Simulation summary

L1₁-ordered PtCu, -1% uniaxial strain along [11-20] by GGA-PBEsol → calculated band gap 0.00 eV
C₁₄H₂₄Si₂ [C2/m, #12], at 0.5 GPa by HSE06+D3 → calculated band gap 5.67 eV
PbCuSeF [P4/nmm, #129] by HSE → calculated band gap 1.69 eV
NbSn₂S₆ [C2/m, #12], +3% uniaxial strain along [001] by HSE06+D3(BJ) → calculated band gap 0.00 eV
In3GaSb4 [I-42m], +2% uniaxial strain along [110] by r²SCAN (remark: doubtful: the gap is so narrow that the bands may be crossed or inverted) → calculated band gap 0.04 eV
sulvanite Cu₃NbS₄ [P4̄3m, #215] by evGW@r²SCAN (remark: doubtful: the step to a band edge, which was taken from another method's bands, may not hold here) → calculated band gap 2.89 eV
NaAlSiO₄ [I4̄, #82], I-4 order with 100% unlike pairs by r²SCANh → calculated band gap 6.47 eV
SrBiFeZrO₆ [R3, #146] by HSE (remark: not the ground state) → calculated band gap 3.59 eV
Na₃CrBr₆ [P3̄1c, #163], on the lattice of Na3CrCl6 by PBE0 → calculated band gap 4.00 eV
Ga5Al2P5Sb2 [R3m] by HSE → calculated band gap 0.52 eV
C₆H₄BCl₃N₂Se [C2/m, #12], at 3 GPa by HISS → calculated band gap 2.15 eV
KSbBr₄ [C2/m, #12] by HSE06+D3(BJ) → calculated band gap 2.27 eV
MgTiF₆ [P3̄1c, #163], -1.5% uniaxial strain along [0001] by HSE → calculated band gap 7.04 eV
Nb₃AlN [Cmcm, #63], on the lattice of Nb3GaN by HSEsol → calculated band gap 0.00 eV
NbPdSi [Pnma, #62], +2% uniaxial strain along [100], other dimensions held by HSE → calculated band gap 0.00 eV
ordered Sn₀.₇₅Si₀.₂₅O₂ [I4̄2m, #121] by DD-RSH-CAM → calculated band gap 4.25 eV
BiSeO [I4/mmm, #139] by HSE → calculated band gap 1.09 eV
Y3GaO [Pm-3m] by sX-LDA → calculated band gap 0.00 eV
β-MoSi₂ [P6₂22, #180], -1.5% uniaxial strain along [11-20] by HSE → calculated band gap 0.52 eV
ordered CdS₀.₅Te₀.₅ [R3m, #160], R3m order with 12% unlike pairs by GGA-PBEsol → calculated band gap 0.00 eV
Y₉In₃O₂ [P3̄m1, #164], +1.8% shear strain between [11-20] and [1-100] by GGA-PBEsol → calculated band gap 0.00 eV
C₁₀H₈Cl₂AgI₂N₂ [P1̄, #2] by r²SCAN+D3(BJ) (remark: doubtful: a missing or small moment may come from starting with too little spin, or none) → calculated band gap 0.00 eV
SrTlO₆Br [P312, #149] by MS2 → calculated band gap 1.48 eV
CsKPH₅ [Cm, #8] by optB88-vdW → calculated band gap 2.54 eV
Co₉B₂Ge₄ [I4̄2m, #121], +3% uniaxial strain along [001] by GGA-PBEsol → calculated band gap 0.00 eV
NbMo₂S₃Se₃ [P3m1, #156], +1% uniaxial strain along [1-100], other dimensions held by HSE06+D3(BJ) → calculated band gap 0.00 eV
Ag₅Sn₂ [P1̄, #2], +1.6% biaxial strain in the (010) plane by TM → calculated band gap 0.00 eV
InGaS₃ [Cmc2₁, #36] by GLLB-SC → calculated band gap 3.21 eV [observed: InGaS3 (P61): band gap = 2.73 eV (imaging spectroscopic ellipsometry)]
Hf₂NbTe₆ [P3̄1c, #163] by rev-vdW-DF2 → calculated band gap 0.00 eV
demicheleite-(I) (BiSI) by PBE0@PBE → calculated band gap 3.16 eV [observed: band gap = 1.5 eV (powder, room-temperature diffuse reflectance)]
Hf₂Pt₂GaBi [P4̄m2, #115] by vdW-DF3-opt1 → calculated band gap 0.48 eV
NaLi₂Rh₃S₆ [R3̄, #148], -0.8% uniaxial strain along [0001] by HSE → calculated band gap 2.10 eV